Simulation summary

Crystal & Space group & Case & Method & Remark & Result & experiment \\
\hline
tetragonal PbSrP & P4/nmm, tetragonal & - & N12 & - & theoretical band gap 0.00 eV & - \\
MoSi2-type Au$_{2}$Al & - & - & DFT (r2SCAN) & - & lowest optical phonon at the zone centre (negative if imaginary) 86.25 cm⁻¹ & - \\
cubic ZnRhZrMg & F-43m, cubic & - & DFT (r2SCAN) & - & volume 16.8 Å³/atom & - \\
orthorhombic CrTiSi$_{4}$C$_{6}$ & Pmm2, orthorhombic & - & hybrid DFT (HSE06) & - & magnetic moment 0.17 μB/atom & - \\
monoclinic SnZnGa$_{2}$N$_{4}$ & Pm, monoclinic & - & DFT-PBEsol & - & mean distance from the Ga site to its 4 nearest neighbours 1.975 Å & - \\
cubic SnSr$_{6}$S$_{8}$ & Fm-3m, cubic & keeping the Ca$_{6}$SnS$_{8}$ lattice & DFT (r2SCAN) & - & mean distance to the nearest neighbour 2.716 Å; mean distance from the Sr site to its 6 nearest neighbours 2.841 Å & - \\
rhombohedral RhAg$_{2}$CsF$_{6}$ & R-3, rhombohedral & - & PET-MAD-S 1.6+D3(BJ) (machine-learned potential) & - & formation energy -1.81 eV/atom & - \\
BaMgAsBr & P4/nmm & +2% biaxial strain in the (110) plane & PET-OMAD-S (machine-learned potential) & - & lowest optical phonon at the zone centre (negative if imaginary) 30.18 cm⁻¹ & - \\
tetragonal CuSrSeF & P4/nmm, tetragonal & +1% uniaxial deformation along [110] & DFT (r2SCAN) & without LO-TO splitting & highest zone-center phonon 307 cm-1 & - \\
tetragonal CsClF & I4/mmm, tetragonal & - & SG4 & doubtful & hole mass (harmonic mean over directions) 4.934 m_e & - \\
cubic InRhZrMg & F-43m, cubic & - & DFT (r2SCAN) & - & resistivity at 300 K 85.3 μΩ cm & - \\
rhombohedral ZrTl$_{2}$Br$_{6}$ & R-3, rhombohedral & - & DFT (LDA) & - & theoretical band gap 2.36 eV & - \\
orthorhombic Ga$_{4}$InAlP$_{2}$As$_{4}$ & C222, orthorhombic & - & PET-OMat-S+D3(BJ) (machine-learned potential) & - & volume 22.8 Å³/atom & - \\
orthorhombic Cu$_{2}$NiCo$_{2}$La & Cccm, orthorhombic & - & hybrid DFT (HSE06) & - & magnetic moment 0.63 μB/atom & - \\
dolomite-type BaB$_{2}$SnO$_{6}$ & - & -1.5% biaxial strain parallel to (0001), zero out-of-plane strain & HISS+SOC & - & theoretical band gap 6.98 eV & - \\
rhombohedral Ba$_{2}$TlNaBr$_{6}$ & R3, rhombohedral & - & LAK & - & theoretical smallest direct gap 4.483 eV & - \\
wurtzite-derived Mg$_{2}$SbN$_{3}$ & - & - & evGW@r2SCAN & - & theoretical band gap 3.17 eV & - \\
orthorhombic Ti$_{2}$GeSi & Pmma, orthorhombic & - & DFT-PBEsol & - & lowest optical phonon at the zone centre (negative if imaginary) 83.19 cm⁻¹; electron-phonon coupling constant λ 0.233; electrons' mean free path at 300 K 7.945 nm & - \\
monoclinic AlInO$_{3}$ & C2/m, monoclinic & - & BEEF-vdW & - & formation energy -2.27 eV/atom & - \\
Heusler SnPd$_{2}$Hf & Fm-3m, cubic & (001) biaxial strain, ε = +0.8% & r2SCAN+D3(BJ)+SOC & - & volume 17.3 Å³/atom & - \\
cubic ZrBaF$_{6}$ & Fm-3m, cubic & keeping the SrZrF$_{6}$ lattice & hybrid DFT (HSE06) & - & theoretical smallest direct gap 9.443 eV & - \\
hexagonal MnSi$_{2}$ & P6$_{4}$22, hexagonal & - & optPBE-vdW & - & transverse speed of sound in a polycrystal 4.289 km/s; elastic Debye temperature 621.7 K & - \\
tetragonal W$_{3}$Ge & P4/mmm, tetragonal & keeping the V$_{3}$Ge lattice & hybrid DFT (HSE06) & - & density of states within about 0.2 eV of the Fermi level 0.436 states/eV per atom; mean Fermi velocity 7.021 10⁵ m/s & - \\
monoclinic SbS$_{2}$ & C2/m, monoclinic & - & PBEsol+D3(BJ) & doubtful: it includes the strain energy of another functional's geometry & formation energy -0.35 eV/atom & - \\
Mg2PN3 & Cmc21 & +2% biaxial strain in the (100) plane & PET-MAD-S 1.6 (machine-learned potential) & - & energy relative to the unstrained cell 7.657 meV/atom; mean in-plane stress, positive in tension 5.669 GPa & - \\
LiGeNO & R3m & - & SevenNet-l3i5 (machine-learned potential) & - & formation energy -1.14 eV/atom & - \\
tetragonal In$_{4}$GeS$_{3}$ & I4/mmm, tetragonal & - & PET-MAD-S 1.6 (machine-learned potential) & - & lowest optical phonon at the zone centre (negative if imaginary) 29.85 cm⁻¹ & - \\
KScTi2O6 & Imm2 & - & SevenNet-0 (machine-learned potential) & - & lowest optical phonon at the zone centre (negative if imaginary) -155.5 cm⁻¹ & - \\
Cu2Sb-type AlMnGe & - & - & hybrid DFT (HSE06) & - & density of states within about 0.4 eV of the Fermi level 0.298 states/eV per atom; spin polarisation near the Fermi level -18.45 %; largest spin moment on one atom 3.848 μB & ordered moment = 1.4 μB (powder, for Mn, neutron diffraction) \\
orthorhombic Bi$_{3}$Ba$_{2}$ & Immm, orthorhombic & - & PET-OMat-S (machine-learned potential) & - & lowest optical phonon at the zone centre (negative if imaginary) 41.39 cm⁻¹ & - \\
tetragonal Cu$_{3}$RhHf$_{2}$ & P4mm, tetragonal & - & WC & - & theoretical band gap 0.00 eV & - \\
monoclinic Ga$_{4}$SeS$_{3}$ & Cm, monoclinic & - & HSE06+D3(BJ) & - & bulk modulus 40 GPa & - \\